First-principles data

Crystal & Symmetry & Method & Remark & Result & observed \\
\hline
Pb$_{2}$H$_{2}$O$_{2}$ClBr & P3m1 & PET-MAD-S 1.6 (machine-learned potential) & - & volume 19.6 Å³/atom & - \\
TaCu2Al3 & P4/mmm & MS2 & - & density of states within about 0.2 eV of the Fermi level 0.367 states/eV per atom & - \\
SeS$_{2}$ & C2 & PBEsol on HSE06 bands with spin–orbit coupling & - & electron mobility at 300 K (mean over directions) 25.51 cm²/(V s); electron mobility at 300 K (along the stress) 25.60 cm²/(V s); electron mobility at 300 K (across the stress, on average) 25.47 cm²/(V s); hole mobility at 300 K (mean over directions) 49.36 cm²/(V s); hole mobility at 300 K (along the stress) 36.26 cm²/(V s); hole mobility at 300 K (across the stress, on average) 55.91 cm²/(V s) & - \\
Cs2RbInF4 & P2/m & HSE12s & doubtful & hole mass (harmonic mean over directions) 1.750 m_e & - \\
ordered Cd$_{0.25}$Hg$_{0.25}$Zn$_{0.5}$Se & Cm & HSE06 & - & formation energy -0.69 eV/atom & - \\
ordered Hg$_{0.4}$Mg$_{0.6}$S$_{0.8}$Se$_{0.2}$ & R3m & PET-OMat-S (machine-learned potential) & - & lowest optical phonon at the zone centre (negative if imaginary) 23.76 cm⁻¹ & - \\
L12 TaCo$_{3}$ & - & r²SCAN & - & lowest optical phonon at the zone centre (negative if imaginary) 177.0 cm⁻¹ & - \\
LiNbO3-type MgTiO3 & R3c & rigid-ion Morse (force field) & - & volume 10.3 Å³/atom & MgTiO3 (R-3): volume 10.25 Å³/atom (diffraction) \\